Within r2SCAN meta-GGA, LuVPO [Pmma] ((100) biaxial strain, ε = -1%) is found to have a highest spin magnetic moment among all atomic sites of 2.037 μB, a strain-induced change in total energy of 2.776 meV per atom and a direction-averaged in-plane stress σip (positive for tension) of -2.666 GPa. Within HSE06 hybrid DFT, cubic perovskite CsMnCl3 ((001) biaxial strain, ε = +3%) is found to have a highest spin magnetic moment among all atomic sites of 4.544 μB. NbMnFeGa [P-43m] (in the VMnFeGa lattice) was studied in HSE06 hybrid DFT (remark: doubtful: the cells may be in different spin or electronic states, so their differences needn't come from the stated change), where its highest spin magnetic moment among all atomic sites equals 3.388 μB. Within HSE06 hybrid DFT, K2NiBr4 [I4/mmm] is found to have a highest spin magnetic moment among all atomic sites of 1.700 μB. CrMn3Te8 [R-3m] was studied in N12-SX, where its highest spin magnetic moment among all atomic sites equals 3.181 μB. CsRbMnCl4Br2 [I-4m2] (in the CsKMnCl4Br2 lattice) was studied in r2SCAN meta-GGA, where its highest spin magnetic moment among all atomic sites equals 3.134 μB. Within LAK, Pb2FeAsO6 [Fm-3m] (remark: not the ground state) is found to have a highest spin magnetic moment among all atomic sites of 4.129 μB. FeSnAl [I4mm] (in the FeGaAl lattice) was studied in HSE03, where its highest spin magnetic moment among all atomic sites equals 1.360 μB. Au2CoGeS4 [Pmn2_1] (FM spin arrangement) was studied in SCAN+rVV10, where its highest spin magnetic moment among all atomic sites equals 2.375 μB. UFeSe3 [Cmcm] was studied in HSE06 hybrid DFT, where its highest spin magnetic moment among all atomic sites equals 2.032 μB. Within HSE06 hybrid DFT, Rb2VI5Br [I4mm] is found to have a highest spin magnetic moment among all atomic sites of 1.174 μB. Ti3Cr2C2N3 [I4mm] was studied in HSE06 hybrid DFT, where its highest spin magnetic moment among all atomic sites equals 2.814 μB. VZr2SSe5 [Cm] was studied in HSE06+D3(BJ), where its highest spin magnetic moment among all atomic sites equals 1.716 μB. In experiments on unstrained Mn2V2O7 (alpha, triclinic, P-1), the ordered moment is 5.19 μB (single crystal, for Mn, 4 K, single-crystal neutron diffraction refinement). β-Mn2V2O7 [C2/m] (-2.4% biaxial strain in the (001) plane) was studied in MN15, where its highest spin magnetic moment among all atomic sites equals 4.551 μB, its strain-induced change in total energy equals 5.160 meV per atom and its direction-averaged in-plane stress σip (positive for tension) equals -2.303 GPa. PrTiGe [P4/nmm] ((100) biaxial strain, ε = +1.6%) was studied in GGA-PBEsol, where its highest spin magnetic moment among all atomic sites equals 2.068 μB, its strain-induced change in total energy equals -3.931 meV per atom and its direction-averaged in-plane stress σip (positive for tension) equals 1.609 GPa. Within HSE06 hybrid DFT, LaMnSbO6 [P312] (+2% biaxial strain in the (0001) plane) is found to have a highest spin magnetic moment among all atomic sites of 2.801 μB.